Computed values

| Crystal | Symmetry | Case | Method | Theoretical minimum direct band gap [eV] | experiment |
|---|---|---|---|---|---|
| Cd2ZnSSe2 | Cm | - | HSE06@PBE | 1.622 | - |
| ZrSiC₂ | P6₃mc, no. 186 | -3% biaxial strain in the (0001) plane | PBE0 | 2.183 | - |
| Sn3S2Se4 | - | sheet | DFT (PBEsol) | 0.824 | - |
| HZO | P4̄m2, no. 115 | +1.5% biaxial strain in the (001) plane | r2SCAN meta-GGA | 4.629 | - |
| TiHfPb₂O₆ | P4mm, no. 99 | - | GW (G0W0 from PBEsol) | 3.330 | - |
| Mo₄S₅Se₃ | Pm, no. 6 | Pm order with 35% unlike pairs | PBE+D3(BJ) | 1.058 | - |
| SnSi₃Ge₄ | Amm2, no. 38 | +2.4% uniaxial strain along [010], other dimensions held | HSE06 hybrid DFT | 0.523 | - |
| GeC₂O₆ | C222, no. 21 | - | DFT-LDA | 3.970 | - |
| NbScLa₂O₇ | Ama2, no. 40 | on the lattice of La2YNbO7 | DFT-LDA | 3.311 | - |
| AlGaPSb | R3m, no. 160 | -3% biaxial strain in the (10-10) plane | r2SCAN meta-GGA | 0.569 | - |
| GaAl₃N₄ | P3m1, no. 156 | at 4.5 GPa | DFT-LDA | 3.322 | GaAl3N4 (alloy, P63mc): band gap 5.2 eV (film, doped, 295 K, photoluminescence) |
| ScAlN2 | R-3m | - | GW (G0W0 from PBE) | 3.856 | - |
| Al₂GaInSbAs₃ | Amm2, no. 38 | - | HSE06@PBE | 1.125 | - |
| InScN2 | P3m1 | - | B3LYP | 2.938 | - |
| GeSSe | Cc, no. 9 | -3% uniaxial strain along [001], other dimensions held | HSE06 hybrid DFT | 2.870 | - |
| In₂GeSiO₇ | Cm, no. 8 | +2% uniaxial strain along [010] | DFT-LDA | 2.278 | - |
| B1 aluminum nitride | - | +1% biaxial strain in the (111) plane | HSE06@PBE | 6.719 | AlN (F-43m): smallest direct gap 5.93 eV (film, spectroscopic ellipsometry) |
| ZrSi3O8 | P-4m2 | +1.5% biaxial strain in the (001) plane | DFT (PBEsol) | 4.867 | - |
| cerussite (lead carbonate) | - | +2% biaxial strain in the (001) plane | HSE06@PBE | 4.942 | unstrained PbCO3 (Pnma): band gap 4.4 eV |
| ZnCdMgS₃ | P3m1, no. 156 | - | r2SCAN meta-GGA | 2.264 | - |
| TiZrCa₂O₆ | I4/m, no. 87 | - | HSE06 hybrid DFT | 4.517 | - |
| AuSO₃ | P2₁/m, no. 11 | - | HSE06@PBE | 1.255 | - |
| Sn₂GeSe₆ | P3̄1m, no. 162 | +1.2% biaxial strain in the (0001) plane | GW (G0W0 from PBE) | 1.175 | - |
| stannic oxide | P3₂21, no. 154 | - | GW (G0W0 from PBE) | 3.426 | SnO2 (P42/mnm): band gap 3.64 eV |